First-principles data

compound; symmetry; case; functional; result; observed
scheelite-type SrMoO4; I41/a; -; Boltzmann equation in r²SCAN; "share of the lattice thermal conductivity that is tunnelling between modes at 300 K by the Boltzmann equation in r2SCAN 7.45 %; ratio of the best direction's lattice thermal conductivity to the worst's at 300 K by the Boltzmann equation in r2SCAN 1.17; lattice thermal conductivity in its worst direction at 300 K by the Boltzmann equation in r2SCAN 3.32 W/(m K); mean width of the phonons, as a share of their frequency, at 300 K by the Boltzmann equation in r2SCAN 2.13 %; mean lattice thermal conductivity in r2SCAN at 300 K 3.7 W/(m K)"; thermal conductivity = 4.04 W/(m K) (in the basal plane, 295 K, quoted from Flournoy and Brixner 1965)
Cs2I4Pt; P4/mmm, #123; gap: G0W0; the Bethe-Salpeter equation (on r²SCAN's bands); "binding energy of the lowest singlet exciton by the Bethe-Salpeter equation 1.417 eV; height of the first bright exciton above the lowest singlet 1149 meV; separation of the lowest singlet from the first that isn't dark 1149 meV; total oscillator strength of the first bright exciton 0.22 per nm³; best-polarised oscillator strength of the first bright exciton 0.3 per nm³; height of the lowest singlet exciton above the lowest triplet 459.7 meV"; -
YIr2O6; P-31m; -; DFT (r2SCAN); "density 8.43 g/cm³; energy above competing phases 70 meV/atom; cohesive energy 5.59 eV/atom"; -
Lu5Si3; P63/mcm, #193; -; Eliashberg theory (on r²SCAN's linear response, with PBEsol's spin-orbit correction); "Sommerfeld coefficient γ in r2SCAN, with any correction for spin-orbit coupling 11.10 mJ/(mol K²); superconducting temperature by anisotropic Eliashberg theory in r2SCAN, with any correction for spin-orbit coupling 0.0 K; electron-phonon coupling λ 0.27; superconducting temperature by isotropic Eliashberg theory in r2SCAN, with any correction for spin-orbit coupling 0.0 K; product of λ and the phonons' mean square energy in r2SCAN, with any correction for spin-orbit coupling 101 meV²; logarithmic mean energy of the phonons that couple 13.1 meV"; -
GeS3Sc4; I4/mmm, #139; -; DFT (r2SCAN); "resistivity at 300 K of a square wire 8 nm wide in r2SCAN, with any correction for spin-orbit coupling 35.4 μΩ cm; Drude lifetime of the electrons at 300 K 10.6 fs; phonon-limited resistivity at 77 K by Ziman's formula in r2SCAN, with any correction for spin-orbit coupling 2.43 μΩ cm; plasma energy in r2SCAN 4.59 eV; rise of the phonon-limited resistivity with temperature at 300 K in r2SCAN, with any correction for spin-orbit coupling 0.383 % per K; ratio of the highest to the lowest resistivity by direction in r2SCAN, with any correction for spin-orbit coupling 1.03"; -
AgSr3Zn(1 0 -1) slab; P21/m, #11; -; DFT-PBEsol; work function 2.80 eV; -
Hf4CoGa; P4/mcc; -; DFT-PBEsol; volume 18.3 Å³/atom; -
HfSn; P213; -; G0W0 from HSE06 with spin-orbit coupling; margin of the class by G0W0 0.06 eV; -
Ga2GeSe; I-42d, #122; -; DFT (r2SCAN); "lattice thermal conductivity along a at 300 K by the Boltzmann equation in r2SCAN 9.93 W/(m K); lattice thermal conductivity along b at 300 K by the Boltzmann equation in r2SCAN 9.93 W/(m K); lattice thermal conductivity along c at 300 K by the Boltzmann equation in r2SCAN 9.65 W/(m K); free path beyond which half of the heat is carried at 300 K by the Boltzmann equation in r2SCAN 87.7 nm; mean lattice thermal conductivity with one isotope of each element at 300 K by the Boltzmann equation in r2SCAN 10.07 W/(m K); share of the heat-carrying phonons' scattering that is by four-phonon collisions at 300 K by the Boltzmann equation in r2SCAN 10.1 %"; -
GeScTa; I4/mmm, #139; -; DFT (r2SCAN); energy of formation -0.64 eV/atom; -
Cs3Au7; Cmmm; -; the bands' velocities (r²SCAN, with PBEsol's spin-orbit correction); plasma energy in r2SCAN, with any correction for spin-orbit coupling 2.67 eV; -
Ba2O6SrTe(01-12) slab; R-3, #148; -; DFT (r2SCAN); surface energy 1.03 J/m2; -